Compound	Space group	System	Method	Remark	Result	measured
orthorhombic Hf3MoZr2C2N4	Amm2, #38	-	DFT-HSE06	doubtful: the cell and its end members may not have kept one structure	energy relative to the composition-weighted average of Hf2ZrCN2 and Mo2ZrCN2 in their I4/mmm forms -33.73 meV atom⁻¹	-
cubic Au3NbTe4	P-43m, #215	-	r²SCAN50	-	computed VBM–CBM gap 3.5 eV	-
monoclinic In2Ga4N4SbAs	C2, #5	-	DFT-HSE06	doubtful: the cell and its end members may not have kept one structure	energy relative to the composition-weighted average of InGa2N2As and InGa2N2Sb in their Imm2 forms 19.29 meV atom⁻¹	-
AlB2-type zirconium diboride	P6/mmm, #191	-	DFT-r2SCAN	-	near-Fermi-level density of states (DOS, window half-width ≈ 0.4 eV) 0.105 states/eV per atom; polycrystalline shear modulus in the Voigt-Reuss-Hill approximation 239.4 GPa; Young's modulus E in the Hill approximation 541.0 GPa; single-crystal elastic constant C11 580.6 GPa; single-crystal elastic constant C12 54.01 GPa; single-crystal elastic constant C13 120.5 GPa	shear modulus 220 GPa (ceramic, >95% dense), Young's modulus 503 GPa (hexagonal), C11 567.8 GPa (single crystal, 300 K), C12 56.9 GPa (single crystal, 300 K), C13 120.5 GPa (single crystal, 300 K)
tetragonal LaSc2InN	P4/mmm, #123	-	r²SCAN+SOC	-	cell volume per atom 21 Å³ per atom	-
TiW2	Fd-3m	-	DFT-PBEsol	-	ΔE_f 0.0 eV/atom	-
trigonal TaCo2As2	P-3m1, #164	fixed TaCo2P2 cell	DFT-r2SCAN	-	avg. NN distance r_NN 2.235 Å; mean bond length between the As site and its 4 nearest neighbours 2.174 Å	-
V2WIn	P4/mmm	on the lattice of Ti2WIn	DFT-HSE06	-	computed VBM–CBM gap 0.0 eV	-